DFT results

HSE06 hybrid DFT run on Pb3SiO5 (space group I4/mcm) finished: volume = 15.0 Å³ per atom
PET-OMAD-S+D3(BJ) (machine-learned potential) run on BiSc2SbO6 (space group R3) finished: volume = 13.1 Å³ per atom
rev-vdW-DF2 run on dimercury difluoride (space group I4/mmm) finished: volume = 19.0 Å³ per atom [experiment: volume = 18.25 Å³/atom (diffraction)]
DFT (PBEsol) run on Al4CuPt2 (space group R-3m) finished: volume = 15.1 Å³ per atom
DFT (PBEsol) run on Ga7P2AsSb4 (space group R3m) finished: volume = 25.2 Å³ per atom
rev-vdW-DF2 run on Sb3Te4 (space group R-3m), at 1.5 GPa finished: volume = 31.2 Å³ per atom
DFT (PBEsol) run on AlIn2P2As (space group P3m1), -0.8% biaxial strain in the (0001) plane finished: volume = 24.2 Å³ per atom
HSE06 hybrid DFT run on MoW5Ta (space group Fmm2), -1.5% biaxial strain in the (001) plane finished: volume = 15.7 Å³ per atom
r2SCAN meta-GGA run on Pb3Se2Te (space group P2/m) finished: volume = 31.3 Å³ per atom
MACE-MPA-0 (machine-learned potential) run on ErPO4 (space group I41/amd) finished: volume = 12.0 Å³ per atom [experiment: volume = 11.73 Å³/atom (diffraction)]
CHGNet 0.3.0 (machine-learned potential) run on Ni4Pt2PdFe (space group P-4m2) finished: volume = 12.8 Å³ per atom
r2SCAN meta-GGA run on V7Rh (space group I4/mmm) finished: volume = 13.2 Å³ per atom